Simulation summary

Formula  Space group  System  Method  Result  expt.
tetragonal Ti2Cu3  P4/nmm, No. 129  +1.2% (001) biaxial strain  r²SCAN  a-axis length 3.155 angstrom; c lattice constant 13.77 angstrom; density 6.936 g cm⁻³; average nearest-neighbor distance ⟨d_NN⟩ 2.587 angstrom; minimum first-shell coordination distance d_min of Cu 2.551 angstrom; distance from Cu to its farthest first-shell neighbor 3.155 angstrom  unstrained Ti2Cu3 (P4/nmm): a = 3.13, c = 13.95 Å (diffraction)
rhombohedral Pb3MgSe4  R-3m, No. 166  uniaxial [1-100] strain of +0.75%  r²SCAN  a-axis length 4.253 angstrom; c lattice constant 42.00 angstrom; density 7.319 g cm⁻³; average nearest-neighbor distance ⟨d_NN⟩ 2.971 angstrom; minimum first-shell coordination distance d_min of Pb 3.056 angstrom; distance from Pb to its farthest first-shell neighbor 3.098 angstrom  -
Ca3HfTiO7  I4mm  -  r²SCAN  a-axis length 3.972 angstrom; c lattice constant 19.76 angstrom; density 4.886 g cm⁻³; average nearest-neighbor distance ⟨d_NN⟩ 2.071 angstrom  -
orthorhombic Ag3AsS4  Pmn21, No. 31  -1% (100) biaxial strain  HSE  a-axis length 8.002 angstrom; lattice parameter b 6.920 angstrom; c lattice constant 6.589 angstrom; density 4.795 g cm⁻³; average nearest-neighbor distance ⟨d_NN⟩ 2.313 angstrom; minimum first-shell coordination distance d_min of Ag 2.528 angstrom  Ag3AsS4 (Pmn21): a = 7.801, b = 6.973, c = 6.567 Å (diffraction, on the paper's own axes)
tetragonal Fe5Co2Ni  I4/mmm, No. 139  -  r²SCAN  a-axis length 5.684 angstrom; c lattice constant 5.688 angstrom; density 8.238 g cm⁻³; average nearest-neighbor distance ⟨d_NN⟩ 2.462 angstrom; minimum first-shell coordination distance d_min of Ni 2.462 angstrom; distance from Ni to its farthest first-shell neighbor 2.462 angstrom  -
VSe  Cmcm  -  r²SCAN  a-axis length 3.842 angstrom; lattice parameter b 6.371 angstrom; c lattice constant 6.035 angstrom; density 5.841 g cm⁻³; average nearest-neighbor distance ⟨d_NN⟩ 2.637 angstrom  -
monoclinic Cd6SnS3Se4  Cm, No. 8  -1% (001) biaxial strain  r²SCAN  a-axis length 17.15 angstrom; lattice parameter b 3.956 angstrom; c lattice constant 9.836 angstrom; density 6.451 g cm⁻³; average nearest-neighbor distance ⟨d_NN⟩ 2.743 angstrom; minimum first-shell coordination distance d_min of Se 2.723 angstrom  -
trigonal ordered Ga0.25Al0.75Sb0.25As0.75  P3m1, No. 156  +1.2% (0001) biaxial strain  HSE  a-axis length 4.138 angstrom; c lattice constant 13.43 angstrom; density 4.147 g cm⁻³; average nearest-neighbor distance ⟨d_NN⟩ 2.493 angstrom; minimum first-shell coordination distance d_min of As 2.468 angstrom; distance from As to its farthest first-shell neighbor 2.516 angstrom  -
trigonal Ni2Pd4Cu3In3  P3m1, No. 156  -  r²SCAN  a-axis length 4.364 angstrom; c lattice constant 10.69 angstrom; density 10.15 g cm⁻³; average nearest-neighbor distance ⟨d_NN⟩ 2.584 angstrom  -
orthorhombic LaZrAgN  Cmcm, No. 63  -2% (100) biaxial strain  r²SCAN  a-axis length 3.576 angstrom; lattice parameter b 19.26 angstrom; c lattice constant 4.461 angstrom; density 7.611 g cm⁻³; average nearest-neighbor distance ⟨d_NN⟩ 2.484 angstrom; minimum first-shell coordination distance d_min of Zr 2.237 angstrom  -
trigonal ordered Hf0.5Ti1.5BiP  P3m1, No. 156  -  r²SCAN  a-axis length 3.719 angstrom; c lattice constant 12.97 angstrom; density 8.574 g cm⁻³; average nearest-neighbor distance ⟨d_NN⟩ 2.583 angstrom  -
rhombohedral Pt3Ni5  R3m, No. 160  nonmagnetic calculation  r²SCAN  a-axis length 2.658 angstrom; c lattice constant 49.43 angstrom; density 14.48 g cm⁻³; average nearest-neighbor distance ⟨d_NN⟩ 2.505 angstrom  -
monoclinic SbNS2F6  C2/m, No. 12  1 GPa  HSE06+D3  a-axis length 9.570 angstrom; c lattice constant 5.262 angstrom; density 3.167 g cm⁻³; average nearest-neighbor distance ⟨d_NN⟩ 1.768 angstrom  SbNS2F6 (C2/m): a = 9.74, b = 6.644, c = 5.334 Å (single crystal, 183.2 K, single-crystal X-ray diffraction, on the paper's own axes)
tetragonal Nb7Mo  P4/mmm, No. 123  -0.75% (110) biaxial strain  r²SCAN  a-axis length 3.280 angstrom; c lattice constant 13.07 angstrom; density 8.814 g cm⁻³; average nearest-neighbor distance ⟨d_NN⟩ 2.803 angstrom; minimum first-shell coordination distance d_min of Nb 2.778 angstrom; distance from Nb to its farthest first-shell neighbor 3.318 angstrom  -
tetragonal V2GaS4  I41/amd, No. 141  -  GGA-PBEsol  a-axis length 7.010 angstrom; c lattice constant 9.964 angstrom; density 4.068 g cm⁻³; average nearest-neighbor distance ⟨d_NN⟩ 2.316 angstrom; minimum first-shell coordination distance d_min of V 2.408 angstrom; distance from V to its farthest first-shell neighbor 2.413 angstrom  -
ZrTi2Si2  P4/mbm  -2% uniaxial strain along [001]  r²SCAN  a-axis length 6.967 angstrom; c lattice constant 3.323 angstrom; density 5.006 g cm⁻³; average nearest-neighbor distance ⟨d_NN⟩ 2.566 angstrom; minimum first-shell coordination distance d_min of Zr 2.765 angstrom; distance from Zr to its farthest first-shell neighbor 3.323 angstrom  -
orthorhombic Sr2Cu3O5  Cmmm, No. 65  +2% (010) biaxial strain  r²SCAN  a-axis length 3.994 angstrom; lattice parameter b 19.07 angstrom; c lattice constant 3.543 angstrom; density 5.488 g cm⁻³; average nearest-neighbor distance ⟨d_NN⟩ 2.040 angstrom; minimum first-shell coordination distance d_min of Sr 2.618 angstrom  Sr2Cu3O5 (Cmmm): a = 3.929 Å (290 K, powder X-ray diffraction, on the paper's own axes)
trigonal Hf2TiSSe5  P3m1, No. 156  -  HSE06+D3  a-axis length 3.659 angstrom; c lattice constant 18.66 angstrom; density 6.382 g cm⁻³; average nearest-neighbor distance ⟨d_NN⟩ 2.594 angstrom; minimum first-shell coordination distance d_min of Se 2.567 angstrom; distance from Se to its farthest first-shell neighbor 2.655 angstrom  -
HfZrSnSe6  R-3  -  r2SCAN+D3(BJ)  a-axis length 6.567 angstrom; c lattice constant 37.39 angstrom; density 6.151 g cm⁻³; average nearest-neighbor distance ⟨d_NN⟩ 2.688 angstrom  -
scheelite-type LuVO4  -  +0.8% (001) biaxial strain  HSE  a-axis length 5.022 angstrom; c lattice constant 10.99 angstrom; density 6.945 g cm⁻³; average nearest-neighbor distance ⟨d_NN⟩ 1.821 angstrom; minimum first-shell coordination distance d_min of Lu 2.341 angstrom; distance from Lu to its farthest first-shell neighbor 2.351 angstrom  LuVO4 (zircon-type, I41/amd): density 6.266 g/cm³ (single crystal, 296 K, X-ray density, single-crystal X-ray diffraction)
orthorhombic Ti2W5  Fmmm, No. 69  -0.75% (001) biaxial strain  r²SCAN  a-axis length 3.146 angstrom; lattice parameter b 4.476 angstrom; c lattice constant 31.58 angstrom; density 15.16 g cm⁻³; average nearest-neighbor distance ⟨d_NN⟩ 2.735 angstrom; minimum first-shell coordination distance d_min of Ti 2.735 angstrom  -
tetragonal GeS2  P42/nmc, No. 137  3 GPa  HSE06+D3  a-axis length 3.432 angstrom; c lattice constant 10.50 angstrom; density 3.671 g cm⁻³; average nearest-neighbor distance ⟨d_NN⟩ 2.213 angstrom; minimum first-shell coordination distance d_min of S 2.213 angstrom; distance from S to its farthest first-shell neighbor 2.213 angstrom  GeS2 (P42/nmc) at ambient pressure: a = 3.469, c = 10.975 Å (powder, Rietveld refinement); GeS2 (orthorhombic, Fdd2) at ambient pressure: density 2.94 g/cm³ (single crystal)
Pb3SnTe4  C2/m  +0.5% biaxial strain in the (001) plane  r²SCAN  a-axis length 15.31 angstrom; lattice parameter b 4.615 angstrom; c lattice constant 7.928 angstrom; density 7.527 g cm⁻³; average nearest-neighbor distance ⟨d_NN⟩ 3.227 angstrom; minimum first-shell coordination distance d_min of Te 3.207 angstrom  -
orthorhombic Cs2PbTe2  Ibam, No. 72  -2.4% (001) biaxial strain  HSE  a-axis length 8.257 angstrom; lattice parameter b 15.25 angstrom; c lattice constant 8.003 angstrom; density 4.799 g cm⁻³; average nearest-neighbor distance ⟨d_NN⟩ 3.390 angstrom; minimum first-shell coordination distance d_min of Te 3.140 angstrom  -
Sc4CoPd2Zn  R-3m  -  r²SCAN  a-axis length 4.604 angstrom; c lattice constant 22.65 angstrom; density 6.195 g cm⁻³; average nearest-neighbor distance ⟨d_NN⟩ 2.746 angstrom  -
PbSnZnSe3  I4mm  -  r²SCAN  a-axis length 4.249 angstrom; c lattice constant 17.45 angstrom; density 6.622 g cm⁻³; average nearest-neighbor distance ⟨d_NN⟩ 2.593 angstrom; minimum first-shell coordination distance d_min of Zn 2.444 angstrom; distance from Zn to its farthest first-shell neighbor 2.475 angstrom  -
tetragonal K2CdTiO4  I-4, No. 82  -  r²SCAN  a-axis length 5.907 angstrom; c lattice constant 7.943 angstrom; density 3.625 g cm⁻³; average nearest-neighbor distance ⟨d_NN⟩ 2.094 angstrom; minimum first-shell coordination distance d_min of O 1.825 angstrom; distance from O to its farthest first-shell neighbor 1.825 angstrom  -
monoclinic CoPd4In3  P2/m, No. 10  -  GGA-PBEsol  a-axis length 5.577 angstrom; lattice parameter b 4.103 angstrom; c lattice constant 5.581 angstrom; density 10.81 g cm⁻³; average nearest-neighbor distance ⟨d_NN⟩ 2.715 angstrom; cell angle beta (conventional cell) 94.13 degrees  -
beta-MgMoO4  C2/m, No. 12  -  HSE  a-axis length 10.29 angstrom; lattice parameter b 9.297 angstrom; c lattice constant 7.030 angstrom; density 3.800 g cm⁻³; average nearest-neighbor distance ⟨d_NN⟩ 1.799 angstrom; cell angle beta (conventional cell) 106.8 degrees  -
orthorhombic Ta4ReWMnCr  Pmm2, No. 25  -  GGA-PBEsol  a-axis length 3.120 angstrom; lattice parameter b 13.32 angstrom; c lattice constant 8.800 angstrom; density 16.35 g cm⁻³; average nearest-neighbor distance ⟨d_NN⟩ 2.653 angstrom  -
trigonal W2CrTe4Se2  P3m1, No. 156  magnetic moments reversed on every other (0001) plane  r2SCAN+rVV10  a-axis length 3.512 angstrom; c lattice constant 20.89 angstrom; density 8.096 g cm⁻³; average nearest-neighbor distance ⟨d_NN⟩ 2.656 angstrom  -
orthorhombic ordered Mg0.25Cd0.75S0.75Se0.25  Pmmm, No. 47  +1.5% (100) biaxial strain  HSE  a-axis length 3.820 angstrom; lattice parameter b 5.543 angstrom; c lattice constant 7.843 angstrom; density 5.367 g cm⁻³; average nearest-neighbor distance ⟨d_NN⟩ 2.717 angstrom; minimum first-shell coordination distance d_min of S 2.699 angstrom  -